trigonal KNO3 (potassium nitrate) (P3_1, no. 144); DFT (PBE); average volume per atom 15.6 Å³ per atom [experiment: KNO3 (R3m): volume 15.92 Å³/atom (diffraction)]
trigonal Pt2TlSe3 (P-3m1, no. 164); hybrid DFT (HSE06); average volume per atom 23.6 Å³ per atom
orthorhombic TlCdK (Pnma, no. 62); DFT (r2SCAN); average volume per atom 32.8 Å³ per atom
tetragonal TiCrSbO6 (P4_2nm, no. 102); r²SCAN+U; average volume per atom 10.7 Å³ per atom
monoclinic AlCoSb2Se6 (P2_1/m, no. 11); r²SCAN+rVV10; average volume per atom 22.7 Å³ per atom
Ti2MnRh (Fm-3m); DFT (r2SCAN); average volume per atom 13.8 Å³ per atom
orthorhombic Ag3Mg3EuBa2 (Amm2, no. 38); DFT (PBE); average volume per atom 29.9 Å³ per atom
tetragonal Mn5MgO8 (I-4m2, no. 119); r²SCAN+U; average volume per atom 11.1 Å³ per atom